According to AM05, Cu2STe [R3m] has a density of states within about 0.2 eV of the Fermi energy of 0.724 states/eV per atom. At the LDA level, Ca2Co3Au [R-3m] shows a formation energy per atom of -0.1 eV/atom. At the PET-MAD-S 1.6 (machine-learned potential) level, galena (PbS) [Fm-3m] shows an atomic volume of 27 Å3/atom. Experiment gives it a volume of 25.86 Å³/atom (120 K, diffraction). At the PBEsol level, monoclinic Sr₂Mg₂Zn₃AgSi₄ [Cm] shows a formation energy per atom of -0.3 eV/atom. At the PBEsol level, triclinic Ba₄Si₂SeS₇ [P1] shows a softest optical mode frequency at q = 0 (negative if unstable) of 54.17 1/cm, an ε∞ (isotropic average) of 5.216 and an orientationally averaged refractive index in the long-wavelength limit of 2.284. At the M06-HF level, NaRbBi2Te4 [C2] shows a calculated E_gap of 6.0 eV. According to HSE06+D3(BJ), trigonal Zr₃SSe₅ [P3m1] has a calculated Eg^dir of 1.507 eV. According to PBEsol, rhombohedral Sc₃In₃HfSe₈ [R3̄m] has a second-order elastic constant C44 of 26.83 GPa, a Poisson's ratio (Hill) of 0.219, an aggregate compressional wave velocity VP of 3.689 km/s, a polycrystalline transverse sound velocity of 2.213 km/s and a θD from elastic constants of 248.2 K. At the rVV10 level, TiPt2S3Se3 [P3m1] (-4.5% biaxial strain in the (0001) plane, other dimensions held) shows a softest optical mode frequency at q = 0 (negative if unstable) of 26.77 1/cm. According to GFN1-xTB (tight binding), rhombohedral ordered Si₀.₅Sn₀.₅ [R3̄m] has an atomic volume of 26 Å3/atom. At the LDA level, BaPt4O8 [R-3m] shows a formation energy per atom of -1.1 eV/atom. According to MACE-MPA-0 (machine-learned potential), Cu2CdSnSeTe3 [Cm] (-3% uniaxial strain along [010]) has an atomic volume of 29 Å3/atom. At the r2SCAN level, cubic Ca₆HfSe₂S₆ [Fm3̄m] shows an atomic volume of 25 Å3/atom. According to r2SCAN, L12 VNi3 [Pm-3m] has a magnetic moment of 0.3 μ_B/atom. According to HSE06, AgAsS [Pnma] has a formation energy per atom of -0.1 eV/atom. At the PBEsol level, ZrAuAl [F-43m] (+2% biaxial strain in the (001) plane) shows an energy relative to the unstrained structure of 9.392 meV atom⁻¹ and a direction-averaged in-plane stress σip (positive for tension) of 3.668 GPa.